Calculated properties

According to r2SCAN, hexagonal-diamond Ge (P63/mmc) has a lattice parameter a of 3.995 angstrom, a length of lattice vector c of 6.597 angstrom, a mass density of 5.290 g cm⁻³, an avg. NN distance r$_{NN}$ of 2.452 angstrom, a distance from germanium to the closest atom in its first coordination shell of 2.452 angstrom and a maximum distance from Ge to its first-shell neighbors of 2.468 angstrom. Experimentally, Ge (P63/mmc) has a = 3.986, c = 6.577 Å (nanostructure, synchrotron X-ray diffraction). Experimentally, Ge (diamond, Fd-3m) has a density of 5.3267 g/cm³ (300 K). At the r2SCAN level, Mg$_{2}$CuInS$_{4}$ (I$\bar{4}$2m) shows a lattice parameter a of 5.609 angstrom, a length of lattice vector c of 11.16 angstrom, a mass density of 3.361 g cm⁻³ and an avg. NN distance r$_{NN}$ of 2.379 angstrom. According to r2SCAN+D3(BJ), MoSbBi (I4/mmm) has a lattice parameter a of 3.231 angstrom, a length of lattice vector c of 28.86 angstrom, a mass density of 9.407 g cm⁻³, an avg. NN distance r$_{NN}$ of 2.869 angstrom, a distance from molybdenum to the closest atom in its first coordination shell of 2.649 angstrom and a maximum distance from Mo to its first-shell neighbors of 3.231 angstrom. At the PBEsol level, cadmoselite (cadmium selenide) shows a lattice parameter a of 4.296 angstrom, a length of lattice vector c of 7.012 angstrom, a mass density of 5.672 g cm⁻³, an avg. NN distance r$_{NN}$ of 2.629 angstrom, a distance from cadmium to the closest atom in its first coordination shell of 2.629 angstrom and a maximum distance from Cd to its first-shell neighbors of 2.634 angstrom. In experiments on it, a = 4.298, c = 7.002 Å (wurtzite, 298 K, X-ray diffraction) and the density is 5.66 g/cm³. At the r2SCAN level, HfMoGe (Pnma) (under uniaxial strain of +1% in the [010] direction) shows a lattice parameter a of 6.948 angstrom, a b-axis lattice constant of 3.566 angstrom, a length of lattice vector c of 8.295 angstrom, a mass density of 11.22 g cm⁻³, an avg. NN distance r$_{NN}$ of 2.629 angstrom and a distance from hafnium to the closest atom in its first coordination shell of 2.756 angstrom. According to r2SCAN, NbAg$_{4}$ (I4/m) has a lattice parameter a of 6.415 angstrom, a length of lattice vector c of 4.193 angstrom, a mass density of 10.09 g cm⁻³, an avg. NN distance r$_{NN}$ of 2.860 angstrom, a distance from niobium to the closest atom in its first coordination shell of 2.864 angstrom and a maximum distance from Nb to its first-shell neighbors of 2.913 angstrom. According to HSE06, MgHgZn$_{2}$S$_{4}$ (R3m) has a lattice parameter a of 3.958 angstrom, a length of lattice vector c of 39.04 angstrom, a mass density of 4.551 g cm⁻³, an avg. NN distance r$_{NN}$ of 2.390 angstrom, a distance from magnesium to the closest atom in its first coordination shell of 2.432 angstrom and a maximum distance from Mg to its first-shell neighbors of 2.451 angstrom. According to r2SCAN, BSiPN4 (R3) has a lattice parameter a of 4.579 angstrom, a length of lattice vector c of 13.55 angstrom, a mass density of 2.549 g cm⁻³, an avg. NN distance r$_{NN}$ of 1.494 angstrom, a distance from boron to the closest atom in its first coordination shell of 1.445 angstrom and a maximum distance from B to its first-shell neighbors of 1.445 angstrom. According to r2SCAN, VRu$_{2}$Zn (P4/mmm) (at 4 GPa) has a lattice parameter a of 2.975 angstrom, a length of lattice vector c of 5.913 angstrom, a mass density of 10.10 g cm⁻³, an avg. NN distance r$_{NN}$ of 2.560 angstrom, a distance from ruthenium to the closest atom in its first coordination shell of 2.548 angstrom and a maximum distance from Ru to its first-shell neighbors of 3.038 angstrom. At the r2SCAN level, hexagonal Pd$_{2}$Ge shows a lattice parameter a of 6.682 angstrom, a length of lattice vector c of 3.500 angstrom, a mass density of 10.51 g cm⁻³, an avg. NN distance r$_{NN}$ of 2.530 angstrom, a distance from palladium to the closest atom in its first coordination shell of 2.479 angstrom and a maximum distance from Pd to its first-shell neighbors of 2.909 angstrom. Measurements on Pd2Ge (P-62m) find a = 6.712, c = 3.408 Å (Fe2P type) and a density of 10.69 g/cm³ (Fe2P type, X-ray density). According to r2SCAN, chalcopyrite copper indium sulfide (at 3 GPa) has a lattice parameter a of 5.452 angstrom, a length of lattice vector c of 11.01 angstrom, a mass density of 4.922 g cm⁻³, an avg. NN distance r$_{NN}$ of 2.325 angstrom, a distance from copper to the closest atom in its first coordination shell of 2.278 angstrom and a maximum distance from Cu to its first-shell neighbors of 2.278 angstrom. Measurements on CuInS2 (chalcopyrite, I-42d) at ambient pressure find a = 5.52 Å (300 K) and a density of 4.75 g/cm³. At the r2SCAN level, rock-salt hafnium mononitride shows a lattice parameter a of 4.525 angstrom, a mass density of 13.80 g cm⁻³, an avg. NN distance r$_{NN}$ of 2.263 angstrom and an average distance between Hf and its 6 nearest neighbours of 2.263 angstrom. In experiments on it, a = 4.5 Å (NaCl type) and the density is 13.8 g/cm³ (cubic, 298 K). According to PBEsol, Si$_{2}$GeSn (P$\bar{4}$m2) has a lattice parameter a of 4.073 angstrom, a length of lattice vector c of 5.789 angstrom, a mass density of 4.280 g cm⁻³ and an avg. NN distance r$_{NN}$ of 2.469 angstrom. At the r2SCAN level, Hf$_{3}$TiCN$_{3}$ (I4mm) shows a lattice parameter a of 4.499 angstrom, a length of lattice vector c of 9.001 angstrom, a mass density of 11.62 g cm⁻³ and an avg. NN distance r$_{NN}$ of 2.212 angstrom. According to rVV10, CaGe$_{3}$S$_{4}$ (Pm) (ε$_{biax}$ = +1.2% in the (010) plane) has a lattice parameter a of 4.130 angstrom, a b-axis lattice constant of 3.864 angstrom, a length of lattice vector c of 11.46 angstrom, a mass density of 3.509 g cm⁻³, an avg. NN distance r$_{NN}$ of 2.576 angstrom and a distance from germanium to the closest atom in its first coordination shell of 2.525 angstrom. At the r2SCAN level, Be$_{2}$Zn$_{3}$CdSe$_{4}$Te$_{2}$ (P1) shows a lattice parameter a of 6.988 angstrom, a b-axis lattice constant of 7.019 angstrom, a length of lattice vector c of 7.022 angstrom, a mass density of 5.290 g cm⁻³, an avg. NN distance r$_{NN}$ of 2.373 angstrom and an average distance between Se and its 4 nearest neighbours of 2.437 angstrom. According to r2SCAN, HfTi$_{3}$C$_{2}$ (Pm) has a lattice parameter a of 5.256 angstrom, a b-axis lattice constant of 3.139 angstrom, a length of lattice vector c of 5.419 angstrom, a mass density of 6.837 g cm⁻³, an avg. NN distance r$_{NN}$ of 2.133 angstrom and a β (conventional cell) of 109.9 deg. According to HSE06, ZnCd$_{2}$C$_{3}$N$_{6}$ (C2/m) (at 16 GPa) has a lattice parameter a of 5.631 angstrom, a b-axis lattice constant of 9.822 angstrom, a length of lattice vector c of 4.786 angstrom, a mass density of 5.303 g cm⁻³, an avg. NN distance r$_{NN}$ of 1.459 angstrom and a ⟨d⟩ from the Cd site to its 6 NNs of 2.273 angstrom. At the r2SCAN level, CsRbTe (F$\bar{4}$3m) shows a lattice parameter a of 8.785 angstrom, a mass density of 3.390 g cm⁻³ and an avg. NN distance r$_{NN}$ of 3.804 angstrom. According to r2SCAN, Si$_{3}$Ge$_{2}$Sn (I$\bar{4}$m2) (under uniaxial strain of +2.4% in the [001] direction) has a lattice parameter a of 3.994 angstrom, a length of lattice vector c of 17.56 angstrom, a mass density of 4.129 g cm⁻³, an avg. NN distance r$_{NN}$ of 2.446 angstrom, a distance from tin to the closest atom in its first coordination shell of 2.603 angstrom and a maximum distance from Sn to its first-shell neighbors of 2.603 angstrom. According to r2SCAN, Al$_{3}$PAs$_{2}$ (Cmc2$_{1}$) has a lattice parameter a of 11.87 angstrom, a b-axis lattice constant of 6.855 angstrom, a length of lattice vector c of 6.508 angstrom, a mass density of 3.282 g cm⁻³ and an avg. NN distance r$_{NN}$ of 2.401 angstrom. According to r2SCAN+D3(BJ), SbS (P$\bar{3}$m1) has a lattice parameter a of 3.954 angstrom, a length of lattice vector c of 22.66 angstrom, a mass density of 4.996 g cm⁻³ and an avg. NN distance r$_{NN}$ of 2.734 angstrom. At the r2SCAN level, YAlN2 (P3m1) (+1.5% uniaxial strain along [1-100]) shows a lattice parameter a of 3.500 angstrom, a length of lattice vector c of 5.450 angstrom, a mass density of 4.171 g cm⁻³, an avg. NN distance r$_{NN}$ of 1.977 angstrom, a distance from aluminum to the closest atom in its first coordination shell of 1.849 angstrom and a maximum distance from Al to its first-shell neighbors of 2.094 angstrom. According to r2SCAN, GaAlNP (P3m1) has a lattice parameter a of 3.502 angstrom, a length of lattice vector c of 11.45 angstrom, a mass density of 3.869 g cm⁻³ and an avg. NN distance r$_{NN}$ of 2.044 angstrom.